Simulation summary

crystal; space group; case; method; remark; result; observed
NbSn2S4Se2; P3m1; neutral Sn interstitial, 36-atom cell; r2SCAN; -; electronic DOS in a window of about ±0.4 eV centered on the Fermi energy 0.355 states/eV per atom; -
trigonal In3PSb2; P3m1; S on the Sb site (site 1 of 2), 1/8 substitution; r2SCAN; -; ΔE_sub -0.34 eV; -
triclinic Cd6Hg2MgZnSe10; P1; -; PBEsol; -; volume per atom 27.4 Å³ per atom; -
zincblende copper(I) bromide; -; -; LDA; -; volume per atom 21.3 Å³ per atom; volume = 23.03 Å³/atom (diffraction)
orthorhombic HfZr2TiO8; Pmm2; -; PBE; -; average distance between Ti and its 4 nearest neighbours 1.992 Å; -
orthorhombic MoPt2Si3; Pmc21; Ge on the Si site (next to 2 Mo, 4 Pt and 2 Si), 1/12 substitution; PBE; -; electronic DOS in a window of about ±0.4 eV centered on the Fermi energy 0.216 states/eV per atom; -
hexagonal ZrSiC2; P63mc; Sc on the Zr site, with 25% scandium; PBE; doubtful; "net spin magnetisation per cell 0.394 Bohr magnetons; maximum local spin moment 0.177 Bohr magnetons"; -
cubic barium stannate; Pm-3m; -; PBEsol; doubtful: it includes the strain energy of another functional's geometry; ΔH_f -2.26 eV atom⁻¹; -
monoclinic In2GaAlSb4(0 1 0) surface; Cm; 6.8 Å slab; PBE; -; specific surface energy 0.42 J m⁻²; -
triclinic Si7C; P-1; -; r2SCAN+rVV10; -; electronic DOS in a window of about ±0.4 eV centered on the Fermi energy 0.065 states/eV per atom; -
orthorhombic ordered Ta0.5Nb0.5N; Imm2; B on the N site (next to 4 Nb and 2 Ta), with 12.5% boron; r2SCAN; -; "a 2.971 Å; unit-cell edge length b 11.51 Å; cell parameter along the c axis 5.156 Å; ⟨d_NN⟩ (dopant site, 6-fold coordination) 2.241 Å; ΔV/V (per-atom volumes) 1.857 %"; -
orthorhombic zirconia (ZrO2); Pca21; neutral Zr monovacancy, supercell of 24 atoms; PBE0; -; "computed widest gap in the density of states around E_F 2.531 eV; computed gap between the highest occupied and lowest unoccupied levels 1.879 eV; net spin magnetisation per cell 4 Bohr magnetons; maximum local spin moment 0.877 Bohr magnetons"; undoped ZrO2 (phase not stated): band gap = 5.8 eV
orthorhombic iridium(III) selenide (Ir2Se3); Pbcn; -; LDA; doubtful: the gap is so narrow that the bands may be crossed or inverted; computed energy band gap 0.04 eV; -
tetragonal MnCuCdAl(1 1 0) surface; P4mm; 6.0 Å slab; PBEsol; -; work function φ 4.43 eV; -
δ′-Ti2N; I41/amd; (001) surface, 11.1 Å film; PBE; -; "mean nearest-neighbour distance 2.058 Å; film thickness (nucleus to nucleus) 9.115 Å; shortest interatomic contact 2.021 Å"; -
monoclinic Sc3Al2InN6; Cm; -; PBEsol; -; volume per atom 10.5 Å³ per atom; -
orthorhombic MgZn2O3(0 1 0) surface; Imm2; 4.8 Å slab; r2SCAN; -; electron affinity 3.71 eV; -
trigonal Ti2ZrSSe5; P3m1; neutral S monovacancy, vs. pure elements, 36 atoms/cell; PET-OMat-S (machine-learned potential); doubtful: it includes the strain energy of another functional's geometry; defect formation energy 3.11 eV; -
hexagonal AgIn(11-20) surface; P-6m2; 7.9 Å slab; LDA; -; work function φ 4.19 eV; -
tetragonal CuNiZn2; P4/mmm; -; PBEsol; doubtful; "a 2.649 Å; cell parameter along the c axis 3.398 Å"; -
HfTiGe2; Amm2; -; PBE; -; volume per atom 17.7 Å³ per atom; -
Pb2SSe; R-3m; (11-20) surface, 4.3 Å film; LDA; -; valence band maximum below the vacuum level 5.09 eV; -
CdGe3S4; R3m; -; PBE; -; ΔH_f -0.44 eV atom⁻¹; -
WMo3S8; P-6m2; Re substituting for Mo (site 2 of 2), 16.7% Re; PBE+D3(BJ); doubtful; "net spin magnetisation per cell 0.438 Bohr magnetons; maximum local spin moment 0.325 Bohr magnetons"; -
tetragonal Cs4SnPbCl12; P4/mmm; -; PET-OMAD-S (machine-learned potential); -; volume per atom 31.2 Å³ per atom; -
MnNiTi2O6; R3; -; PBE; "not the ground state; doubtful: it includes the strain energy of another functional's geometry"; formation energy referenced to the R-3 phases of NiTiO3 and MnTiO3 -1.292 meV atom⁻¹; -
TaNb2N3; P-62m; -; PBE; -; computed energy band gap 0.00 eV; -
monoclinic Mg2Zn2HF7; Cm; -; r2SCANh; doubtful: it includes the strain energy of another functional's geometry; formation energy referenced to the P-421m phases of MgZnF4 and MgZnH4 -18.83 meV atom⁻¹; -
trigonal CoNiCu(11-20) surface; P3m1; 6.2 Å slab; PBEsol; -; work function φ 4.58 eV; -
RuCo5; P2/m; (001) surface, 12.4 Å film; r2SCAN; -; magnetic moment 1.67 μB per atom; -
monoclinic ZrSnSe4; P2/m; atomically thin sheet, number of layers: 2; LDA; -; cleavage energy E_cl 0.27 J m⁻²; -
trigonal SrAl2Si2(11-20) surface; P-3m1; 6.3 Å slab; PBE; -; specific surface energy 0.83 J m⁻²; -